Calculated properties

With BLYP, we obtain for GdAlO3 perovskite (Pnma) an isotropic modulus of rigidity of 102 GPa, an E (polycrystalline average) of 256 GPa, an isotropic Poisson ratio ν of 0.255, a C11 of 260 GPa, a C12 of 119 GPa and a C13 of 100 GPa. In experiments on GdAlO3 (Pnma), the shear modulus is 120 GPa (perovskite, isotropic aggregate value).

With rev-vdW-DF2, we obtain for Cs2W3O9(TeO3) (P63) an atomic volume of 16 Å³ per atom. As measured, it has a volume of 16.03 Å³/atom (296 K, diffraction).

Calculations on defect chalcopyrite mercury thiogallate (I-4) with AM05 yield an atomic volume of 23 Å³ per atom. Experimentally, it has a volume of 22.21 Å³/atom (diffraction).

With rev-vdW-DF2, we obtain for GdIn3 intermetallic (Pm-3m) an a-axis lattice constant of 4.634 Å. As measured, GdIn3 (Pm-3m) has a = 4.61 Å (AuCu3 type, X-ray diffraction).